First-principles data

When rhombohedral La₂MnFeO₆ (R-3, #148) is calculated with SevenNet-l3i5 (machine-learned potential) (remark: without LO-TO splitting), the highest phonon wavenumber at q = 0 (without LO–TO splitting) is 572 1/cm.
When L12 Ni₃Sn is calculated with HSE06 hybrid DFT (remark: without LO-TO splitting), the highest phonon wavenumber at q = 0 (without LO–TO splitting) is 257 1/cm.
When V2Ni4Al3Ga3 (I4/mmm) is calculated with DFT (PBEsol) (remark: without LO-TO splitting), the highest phonon wavenumber at q = 0 (without LO–TO splitting) is 339 1/cm.
When trigonal In₂CH₂ (P-3m1, #164) is calculated with DFT (PBEsol) (remark: without LO-TO splitting), the highest phonon wavenumber at q = 0 (without LO–TO splitting) is 1741 1/cm.
When orthorhombic Li₄CuNCl₂ (Immm, #71) is calculated with r2SCAN meta-GGA (remark: without LO-TO splitting), the highest phonon wavenumber at q = 0 (without LO–TO splitting) is 799 1/cm.
When tetragonal AcZn₂VN₄ (I-42m, #121) (uniaxial ε_[001] = +2%, ε_⊥ = 0) is calculated with r2SCAN meta-GGA (remark: without LO-TO splitting), the highest phonon wavenumber at q = 0 (without LO–TO splitting) is 784 1/cm.
We ran MACE-MPA-0 (machine-learned potential) on trigonal RbK₃Na₂P₂ (P3m1, #156) (remark: without LO-TO splitting) and found that its highest phonon wavenumber at q = 0 (without LO–TO splitting) is 180 1/cm.
We ran DFT-LDA on VPtGa (F-43m) (remark: without LO-TO splitting) and found that its highest phonon wavenumber at q = 0 (without LO–TO splitting) is 233 1/cm.
We ran HSE06 hybrid DFT on tetragonal Y₂MgAl (P4/mmm, #123) (remark: without LO-TO splitting) and found that its highest phonon wavenumber at q = 0 (without LO–TO splitting) is 236 1/cm.
When orthorhombic ordered PbSe₀.₅Te₀.₅ (Pmm2, #25) (uniaxial [010] strain of +2.4%) is calculated with optB88-vdW (remark: without LO-TO splitting), the highest phonon wavenumber at q = 0 (without LO–TO splitting) is 81 1/cm.
We ran SevenNet-l3i5 (machine-learned potential) on rhombohedral Sb (R-3m) (-0.5% biaxial strain in the (11-20) plane) (remark: without LO-TO splitting) and found that its highest phonon wavenumber at q = 0 (without LO–TO splitting) is 149 1/cm. As measured, unstrained Sb (R-3m) has a highest zone-centre phonon of 150.8 cm⁻¹ (single crystal, 290 K, femtosecond pump-probe reflectivity).
When cubic Zr₃Zn (Pm-3m, #221) is calculated with HSE06 hybrid DFT (remark: without LO-TO splitting), the highest phonon wavenumber at q = 0 (without LO–TO splitting) is 170 1/cm.
We ran MACE-MPA-0 (machine-learned potential) on Mg2MoPt3 (P4/mmm) (remark: without LO-TO splitting) and found that its highest phonon wavenumber at q = 0 (without LO–TO splitting) is 285 1/cm.
When tetragonal ScPd₂Ag (P4/mmm, #123) is calculated with HISS (remark: without LO-TO splitting), the highest phonon wavenumber at q = 0 (without LO–TO splitting) is 209 1/cm.
When tetragonal Y₂GaAlC (P4/mmm, #123) is calculated with PET-OMat-S (machine-learned potential) (remark: without LO-TO splitting), the highest phonon wavenumber at q = 0 (without LO–TO splitting) is 806 1/cm.
When tetragonal TaRhNiAu (I-4m2, #119) is calculated with DFT (PBEsol) (remark: without LO-TO splitting), the highest phonon wavenumber at q = 0 (without LO–TO splitting) is 202 1/cm.
When trigonal Fe₅Pb (P-3m1, #164) is calculated with r2SCAN meta-GGA (remark: without LO-TO splitting), the highest phonon wavenumber at q = 0 (without LO–TO splitting) is 271 1/cm.
When As4S5 (P21) is calculated with PET-OMAD-S+D3(BJ) (machine-learned potential) (remark: without LO-TO splitting), the highest phonon wavenumber at q = 0 (without LO–TO splitting) is 377 1/cm.
We ran DFT (PBEsol) on Ti3NbN4 (Pmm2) (remark: without LO-TO splitting) and found that its highest phonon wavenumber at q = 0 (without LO–TO splitting) is 647 1/cm.
When monoclinic GaAl₆Sb₃As₄ (C2/m, #12) is calculated with r2SCAN meta-GGA (remark: without LO-TO splitting), the highest phonon wavenumber at q = 0 (without LO–TO splitting) is 278 1/cm.
When tetragonal ScAsTe (P4/nmm, #129) is calculated with HSE06 hybrid DFT (remark: without LO-TO splitting), the highest phonon wavenumber at q = 0 (without LO–TO splitting) is 217 1/cm.
When rhombohedral CsMg₂Cd₂P₃ (R-3m, #166) is calculated with MACE-MPA-0 (machine-learned potential) (remark: without LO-TO splitting), the highest phonon wavenumber at q = 0 (without LO–TO splitting) is 348 1/cm.
We ran DFT (PBEsol) on tetragonal NbFeNiSi₂ (I-4m2, #119) (fixed ZrFeNiSi₂ cell) (remark: without LO-TO splitting) and found that its highest phonon wavenumber at q = 0 (without LO–TO splitting) is 527 1/cm.
We ran SOGGA on orthorhombic Al₅P₃O₃ (Pmm2, #25) (remark: without LO-TO splitting) and found that its highest phonon wavenumber at q = 0 (without LO–TO splitting) is 1059 1/cm.
When trigonal ScIn₃Ga₂N₆ (P3m1, #156) is calculated with MACE-MPA-0+D3(BJ) (machine-learned potential) (remark: without LO-TO splitting), the highest phonon wavenumber at q = 0 (without LO–TO splitting) is 645 1/cm.
We ran DFT (PBEsol) on trigonal cesium zirconium chloride (Cs₂ZrCl₆) (P-3m1, #164) (uniaxial ε_[1-100] = +1.5%, ε_⊥ = 0) (remark: without LO-TO splitting) and found that its highest phonon wavenumber at q = 0 (without LO–TO splitting) is 316 1/cm.
When orthorhombic strontium indate (SrIn₂O₄) (Pnma, #62) (uniaxial [001] strain of +1.2%) is calculated with r2SCAN meta-GGA (remark: without LO-TO splitting), the highest phonon wavenumber at q = 0 (without LO–TO splitting) is 591 1/cm.
When orthorhombic CuGaSTe (I2₁2₁2₁, #24) is calculated with DFT (PBEsol) (remark: without LO-TO splitting), the highest phonon wavenumber at q = 0 (without LO–TO splitting) is 297 1/cm.
When tetragonal Rb₂AlH₅ (P4/mmm, #123) (fixed Cs₂AlH₅ cell) is calculated with r2SCAN meta-GGA (remark: without LO-TO splitting), the highest phonon wavenumber at q = 0 (without LO–TO splitting) is 1459 1/cm.
When tetragonal MgPd₂Ga (P4/mmm, #123) is calculated with HISS (remark: doubtful: it relaxed to a cell whose proportions differ from the given one's by over 8%; without LO-TO splitting), the highest phonon wavenumber at q = 0 (without LO–TO splitting) is 279 1/cm.
When tetragonal MgZnRh₂N₂ (P4/mmm, #123) is calculated with r2SCAN meta-GGA (remark: without LO-TO splitting), the highest phonon wavenumber at q = 0 (without LO–TO splitting) is 719 1/cm.
We ran r2SCAN meta-GGA on orthorhombic SnMoGe₂ (Pmc2₁, #26) (remark: without LO-TO splitting) and found that its highest phonon wavenumber at q = 0 (without LO–TO splitting) is 273 1/cm.